First-principles data

[DFT (PBEsol)] Mo₂AsS₂ (space group P2₁/m): E_f = -0.7 eV per atom
[DFT-LDA] Ni3Sn (space group P63/mmc), Au substituting for Sn, 1 in 6 (remark: doubtful: it includes the strain energy of another functional's geometry): ΔE_sub = 1.3 eV
[DFT (PBEsol)] (10-11)-oriented CuGaSn surface (space group R-3m), t_film = 11.0 Å: E_vac − EF = 4.4 eV
[HSE06 hybrid DFT] (010)-oriented Zr₂TiIr₂In₃ surface (space group Amm2), t_film = 6.4 Å: calculated energy band gap = 0.0 eV
[PET-OMAD-S (machine-learned potential)] In₂AlPSb₂ (space group Pm): bulk modulus K = 50 GPa
[HISS] WSSe (space group Pm), sheet, 2-layer: calculated direct gap Eg,dir = 2.137 eV, reciprocal of the direction-averaged inverse hole effective mass = 0.952 m_0; vs observed: WSSe (alloy, P63/mmc): optical gap = 1.77 eV (1 layer, micro-photoluminescence peak)
[MN15-L] NaAg₃HfS₄ (space group P-43m), neutral Ag-site vacancy (V(Ag)), simulation box of 36 atoms: calculated maximum bandgap in the neighbourhood of the Fermi energy = 1.693 eV, calculated energy separation between the highest filled and lowest empty states = 0.000 eV
[HSE06 hybrid DFT] HfFe₅ (space group F-43m), neutral Hf-site vacancy (V(Hf)), simulation box of 24 atoms: DOS within ~0.4 eV of EF = 0.410 states/eV per atom, spin polarisation near the Fermi level = -42.17 %, M_tot per cell = 51.49 Bohr magnetons, maximum local spin moment = 3.226 Bohr magnetons
[DFT (PBEsol)] Ag₂Cu₂TeO₆, (010) film, slab thickness of about 9 Å, indexed in the ordered cell, Cu atoms nearest the surface replaced with Co: net magnetic moment μ = 0.4 μB/atom
[HSEsol] (010)-oriented TiW₃ surface (space group Immm), t_film = 4.4 Å: calculated energy band gap = 0.0 eV
[DFT (PBEsol)] Ba2TiMoO6 (space group I4/mmm), neutral B interstitial, 30-atom cell: DOS within ~0.4 eV of EF = 0.405 states/eV per atom
[DFT (PBEsol)] (110)-oriented CdHg₂Se₂Te surface (space group Cmc2₁), t_film = 13.2 Å: CBM depth below vacuum = 4.6 eV
[r2SCAN meta-GGA] La₂FeNiGe₄ (space group Amm2), neutral Ni antisite on the Fe site (Ni(Fe)), simulation box of 32 atoms: mean radial shift ⟨Δr⟩ of the defect's first neighbours (negative if inward) = -0.055 Å, maximum host-atom displacement = 0.081 Å
[r2SCAN meta-GGA] (010)-oriented ScNb₂B₄ surface (space group Immm), t_film = 5.0 Å: average nearest-neighbor distance = 2.054 Å, distance between the top and bottom atomic planes of the slab = 3.417 Å, smallest interatomic separation = 1.797 Å
[PBEsol+SOC] iron tetranitride (FeN₄) (space group P-1): DOS within ~0.2 eV of EF = 0.327 states/eV per atom, maximum local spin moment = 0.129 Bohr magnetons, largest magnitude of the atomic orbital moment μL = 0.003 Bohr magnetons
[mTASK] Rb2PdI6 (space group I4/m), (101) surface, 12.7 Å film: CBM depth below vacuum = 4.8 eV
[SG4] NbRh2Zn (space group I4/mmm), neutral Rh vacancy, 32-atom cell, from the pure elements (remark: doubtful: it includes the strain energy of another functional's geometry): E_f = 2.8 eV
[DFT (PBEsol)] (11-20)-oriented corundum-type gallium(III) oxide surface, t_film = 7.5 Å: surface energy σ = 1.5 J m-2
[r2SCAN meta-GGA] silver thioarsenate (Ag₃AsS₄) (space group Pmn2₁), Ag-site Cr (Cr(Ag)) (site 2 of 2), substituted fraction x = 1/12: avg. dopant–NN distance (4 neighbors) = 2.101 Å, volumetric strain based on volume per atom = 1.056 %
[HISS] Au₄AgGa (space group P2/m): DOS within ~0.4 eV of EF = 0.232 states/eV per atom
[r2SCAN meta-GGA] TiTa2NbMo4 (space group R-3m), (11-20) surface, 9.0 Å film: E_vac − EF = 4.6 eV
[r2SCAN meta-GGA] PdPt₃Ni₆ (space group Pm): atomic volume = 13 Å3/atom
[r2SCAN meta-GGA] Ca₄Y₃ScTe₈ (space group R-3m), Y-site La (La(Y)), substituted fraction x = 1/6: length of lattice vector a = 8.772 Å, cell length c = 21.91 Å, avg. dopant–NN distance (6 neighbors) = 3.198 Å, volumetric strain based on volume per atom = 1.190 %
[PBEsol+SOC] Mn₂IrAl (space group F-43m): net magnetic moment μ = 1.7 μB/atom